Computed values

Task: estimate the PBE result for tetragonal CHfOZr (P4/mmm).
Answer: volume 12 Å³ per atom

Task: estimate the PBEsol result for orthorhombic Li2O2Pd (Immm).
Answer: volume 10 Å³ per atom
Experiment gives it a volume of 10.41 Å³/atom (diffraction).